## rhombohedral Al4C3 (space group R-3m)
AM05 results
calculated band gap: 1.22 eV
experimental value: band gap = 3.0 eV (approximate value)

## cubic aluminium arsenide
PW91 results
calculated band gap: 1.48 eV
experimental value: band gap = 2.17 eV (298 K)

## trigonal B$_2$NP (space group P3m1), -1.5% equibiaxial strain in (0001)
PBE results
remark: doubtful: so small a gap may close between the k-points
calculated band gap: 0.09 eV

## rock-salt strontium monoxide (space group Fm$\bar{3}$m)
WC results
calculated band gap: 3.21 eV
experimental value: band gap = 5.7 eV

## sphalerite zinc monoselenide
PBE results
calculated band gap: 1.14 eV
experimental value: band gap = 2.7 eV (p-type)

## marcasite-type ruthenium diphosphide
r2SCAN results
calculated band gap: 0.61 eV
experimental value: optical gap = 0.8 eV (300 K, direct)

## CaAl2Si2-type BaCd$_2$As$_2$
r²SCAN+rVV10 results
calculated band gap: 0.73 eV
experimental value: band gap = 0.73 eV (powder, photoluminescence)

## orthorhombic ordered Si$_{0.5}$Ge$_{0.5}$O$_2$ (space group Cmmm)
LDA results
calculated band gap: 2.99 eV

## rock-salt LiBr (space group Fm-3m)
GW (G₀W₀@PBE) results
calculated band gap: 7.37 eV
experimental value: band gap = 7.6 eV (rock salt, mostly low-temperature values)

## trigonal CaMg$_2$Sb$_2$ (space group P$\bar{3}$m1), -1% equibiaxial strain in (0001)
WC results
calculated band gap: 0.82 eV

## hexagonal RbO (space group P6$_3$/mmc)
PBE0@PBE results
calculated band gap: 4.85 eV

## rhombohedral cadmium germanium nitride (space group R$\bar{3}$m)
PBE results
remark: doubtful: the gap is so narrow that the bands may be crossed or inverted
calculated band gap: 0.03 eV

## rock-salt sodium bromide, pressure: 2 GPa
LDA results
calculated band gap: 4.11 eV
experimental value: NaBr (NaCl structure, Fm-3m) at ambient pressure: band gap = 7.5 eV

## rhombohedral NaTlO$_2$ (space group R$\bar{3}$m), -1% equibiaxial strain in (0001)
GLLB-SC results
calculated band gap: 2.18 eV

## hexagonal AlRhCu$_6$ (space group P$\bar{6}$m2)
r2SCAN results
calculated band gap: 0.00 eV

## TiSiC2 (space group P3m1), -2% uniaxial strain along [0001]
HSE06 results
calculated band gap: 1.76 eV

## cubic ordered SrTe$_{0.25}$S$_{0.75}$ (space group Pm$\bar{3}$m)
GW (G₀W₀@PBE) results
calculated band gap: 3.37 eV

## tetragonal platinous sulfide (space group P4$_2$/mmc), -1.5% [001] uniaxial strain
HSE06 results
calculated band gap: 1.74 eV
experimental value: unstrained PtS (P42/mmc): optical gap = 0.8 eV (300 K, direct)

## trigonal ordered In$_{0.5}$Al$_{0.5}$N (space group P3m1)
AM05 results
calculated band gap: 1.01 eV
experimental value: In0.5Al0.5N (alloy, wurtzite, P63mc): optical gap = 2.56 eV (film, sputtered on sapphire, degenerate n-type 10^20-10^21 cm-3, Burstein-Moss shifted)

## wurtzite InP (space group P63mc)
GW (G₀W₀@PBE) results
calculated band gap: 1.25 eV
experimental value: InP (P63mc): band gap = 1.42 eV (nanostructure, 300 K, photoluminescence)

## tetragonal ordered Sn$_{0.5}$Ge$_{0.5}$O$_2$ (space group I4$_1$md)
PBEsol+D3(BJ) results
calculated band gap: 0.82 eV

## cubic ordered In$_{0.25}$Ga$_{0.75}$Sb (space group P$\bar{4}$3m)
LDA results
calculated band gap: 0.00 eV
experimental value: In0.25Ga0.75Sb (alloy, F-43m): band gap = 0.5 eV (polycrystal, 300 K, electrical and optical)

## hexagonal diyttrium dioxide sulfide (space group P$\bar{3}$m1)
GW (G₀W₀@PBE) results
calculated band gap: 4.62 eV
experimental value: band gap = 4.8 eV

## rutile tin(IV) oxide (space group P4$_2$/mnm)
HSE06@PBE results
calculated band gap: 2.75 eV
experimental value: band gap = 3.6 eV (bulk)

## HfSnO4 (space group I41md)
PBE results
calculated band gap: 2.12 eV

## trigonal InBPSb (space group P3m1)
HSEsol results
calculated band gap: 0.78 eV

## rhombohedral CsLaS$_2$ (space group R$\bar{3}$m)
PBEsol results
calculated band gap: 2.34 eV

## CuAu-ordered Ga$_{0.5}$Al$_{0.5}$N (space group P$\bar{4}$m2)
GW (G₀W₀@PBE) results
calculated band gap: 4.31 eV

## rhombohedral AlBP$_2$ (space group R3m), -2% [11$\bar{2}$0] uniaxial strain
WC results
remark: doubtful: the gap is so narrow that the bands may be crossed or inverted
calculated band gap: 0.07 eV

## cubic Y$_2$TlAg (space group Fm$\bar{3}$m)
LDA results
calculated band gap: 0.00 eV

## cubic lithium fluoride (space group Fm$\bar{3}$m)
HSE06@PBE results
calculated band gap: 11.41 eV
experimental value: band gap = 13.6 eV (direct)

## tetragonal Na$_2$PtH$_4$ (space group I4/mmm)
r2SCAN results
calculated band gap: 2.55 eV